First-principles data

We ran GFN1-xTB (tight binding) on Co3NiSi8 in C2/m (+2.4% biaxial strain in the (100) plane) and found that its energy difference ΔE with respect to the unstrained lattice is 10.82 meV/atom and its average of the two in-plane principal stresses (tension taken as positive) is 4.917 GPa.
We ran PBE+D2 on a sheet of MgI2 (remark: doubtful: it includes the strain energy of another functional's geometry) and found that its formation energy is -1.30 eV/atom.
We ran MS2 on TiSn in P-3m1 and found that its net spin moment is 0.64 Bohr magnetons per atom.
We ran r²SCAN+rVV10 on GeTe in F-43m and found that its relative total energy (R3m phase taken as zero) is 356.4 meV/atom.
When unstrained Cs2PtI6 (Fm-3m) is measured, the optical gap is 1.3 eV (powder, UV-vis-NIR with integrating sphere). We ran DFT (PBEsol) on vacancy-ordered double perovskite Cs₂PtI₆ ((001) plane strained biaxially by +2.4%, remaining dimensions unchanged) and found that its calculated minimum direct energy gap is 0.504 eV.
We ran rVV10 on ScGe₂SbS₅ in P3m1 and found that its direction-averaged hole mass m_h (harmonic mean) is 1.302 mₑ.
When LiBiGe₂O₆ in P4/mmm (under 6 GPa pressure) is calculated with DFT (PBE), the lowest Γ-point phonon frequency excluding acoustic modes (imaginary reported as negative) is -223.8 cm^-1.
We ran EAM (force field) on FeAuNi₂ in Pmma (remark: without LO-TO splitting) and found that its highest phonon wavenumber at q = 0 (without LO–TO splitting) is 253 cm^-1.
We ran DFT-LDA on HfZrO₄ in Pmmn (-1% [100] uniaxial strain) and found that its atomic volume is 10.6 Å³ per atom.
We ran MACE-MPA-0 (machine-learned potential) on In2ScGa2AlN6 in Cm (-0.5% uniaxial strain along [001]) and found that its atomic volume is 13.3 Å³ per atom.
We ran DFT (PBE) on AgCuAl₂ in P2/m ((001) biaxial strain, ε = -2.4%) and found that its lowest Γ-point phonon frequency excluding acoustic modes (imaginary reported as negative) is 80.19 cm^-1.
We ran DFT-LDA on TaNbN₂ in Imm2 ((001) biaxial strain, ε = +1.5%) and found that its atomic volume is 10.7 Å³ per atom.
We ran WC on LuCoMnO₄ in R3m ((0001) biaxial strain, ε = -3%) and found that its net spin moment is 0.97 Bohr magnetons per atom.
We ran r2SCAN meta-GGA on Si₃GePb₂ in F222 and found that its calculated density is 7.202 g cm⁻³, its nearest-neighbor distance averaged over all atoms is 2.691 angstrom, its lattice parameter along the a axis is 3.129 angstrom, its unit-cell parameter b is 7.118 angstrom, its unit cell dimension c is 23.66 angstrom and its ⟨d_NN⟩ (Pb site, 6-fold coordination) is 3.013 angstrom.
When CsCl-type MgY is calculated with DFT (PBE), the DOS near E_F (about ±0.2 eV) is 1.233 states/eV per atom, the avg. Fermi velocity v_F is 2.942 10⁵ m/s, the directionally averaged bare plasma frequency is 3.803 eV and the directionally averaged resistivity–mean free path product is 11.16 10⁻¹⁶ Ω m².
When ScAlSb₂ in R3m is calculated with PET-OMat-S (machine-learned potential), the formation energy is -0.25 eV/atom.
We ran GFN1-xTB (tight binding) on rock-salt GaN and found that its energy relative to wurtzite is 382.4 meV/atom.
When Mo₄RuCo in R-3m (under 6 GPa pressure) is calculated with DFT (PBE), the DOS near E_F (about ±0.2 eV) is 1.274 states/eV per atom.
We ran DFT (PBEsol) on Sc6HgAlC2 in P4/mmm (-0.75% biaxial strain in the (001) plane) and found that its atomic volume is 17.7 Å³ per atom.
We ran HSE06@PBE on KO₄Br in I4₁/a and found that its calculated minimum direct energy gap is 5.194 eV.
When CdFeF₅ in P2₁/c is calculated with PBE+U, the net spin moment is 0.00 Bohr magnetons per atom.
When monoclinic Na₃CrF₆ is calculated with r2SCAN meta-GGA, the net spin moment is 0.30 Bohr magnetons per atom.
When K4ZnP2 in C2221 is calculated with PET-OMat-S (machine-learned potential), the formation energy is -0.39 eV/atom.
When tetragonal PbTiO₃ ((001) biaxial strain, ε = +0.8%) is calculated with HSEsol, the calculated minimum direct energy gap is 3.247 eV.
When L12 ScPd3 in Pm-3m (on the lattice of LuPd3) is calculated with r2SCAN meta-GGA, the DOS near E_F (about ±0.2 eV) is 0.567 states/eV per atom, the avg. Fermi velocity v_F is 4.142 10⁵ m/s, the polycrystalline shear modulus in the Voigt-Reuss-Hill approximation is 53.21 GPa, the modulus of elasticity (Hill average) is 139.0 GPa, the elastic modulus C11 is 166.9 GPa and the elastic modulus C12 is 95.61 GPa.
We ran DFT (PBEsol) on WMoN₂ in Imm2 and found that its DOS near E_F (about ±0.4 eV) is 0.541 states/eV per atom.
When HfTaSi in Amm2 (-3% [010] uniaxial strain) is calculated with CHGNet 0.3.0 (machine-learned potential), the energy difference ΔE with respect to the unstrained lattice is 3.359 meV/atom and the uniaxial stress σ (positive in tension) is -2.121 GPa.
When CdSbTe₃ in C2/m is calculated with revPBE+D3(BJ) (remark: doubtful), the DOS near E_F (about ±0.2 eV) is 0.127 states/eV per atom.
When Lu₂RhCoC₂ in Pmmm ((100) biaxial strain, ε = +1.5%) is calculated with PET-OMat-S (machine-learned potential), the atomic volume is 15.3 Å³ per atom.
We ran DFT-LDA on Ga₂Al₄N₃Sb₃ in P3m1 (under 0.5 GPa pressure) and found that its DOS near E_F (about ±0.4 eV) is 0.291 states/eV per atom.
We ran DFT (PBE) on Ga₂AlInO₆ in R3 and found that its polycrystalline shear modulus in the Voigt-Reuss-Hill approximation is 85.82 GPa, its modulus of elasticity (Hill average) is 223.0 GPa, its elastic modulus C11 is 341.6 GPa, its elastic modulus C12 is 153.9 GPa and its elastic modulus C13 is 101.4 GPa.
When CaHgGeSb₂ in P-6m2 ((0001) biaxial strain, ε = -0.8%) is calculated with r2SCAN meta-GGA, the lattice parameter along the a axis is 4.511 angstrom, the unit cell dimension c is 17.36 angstrom, the calculated density is 6.042 g cm⁻³, the nearest-neighbor distance averaged over all atoms is 2.820 angstrom, the min. Hg–1NN distance is 2.786 angstrom and the distance from mercury to the furthest atom in its first coordination sphere is 2.837 angstrom.